Simulation summary

## FrRbK2Br2Cl2 (P2/m)
M06-SX results
volume: 38.8 Å³ per atom

## VMo8 (I4/mmm)
SevenNet-0 (machine-learned potential) results
volume: 15.6 Å³ per atom

## orthorhombic HRhS2 (Pmn21)
rVV10 results
volume: 16.3 Å³ per atom

## orthorhombic InGa4PAs4 (Imm2)
PET-MAD-S 1.6 (machine-learned potential) results
volume: 23.3 Å³ per atom

## monoclinic InAlS2 (C2)
r2SCAN results
volume: 26.8 Å³ per atom

## monoclinic Sc3SeTeS (C2/c)
r2SCAN results
volume: 21.2 Å³ per atom

## In4Bi2SeS (F222)
PBEsol results
volume: 26.6 Å³ per atom

## rhombohedral ZnCN2 (zinc cyanamide) (R-3m)
vdW-DF2 results
volume: 11.6 Å³ per atom
observed: ZnCN2 (I-42d): volume 13.16 Å³/atom (293 K, diffraction)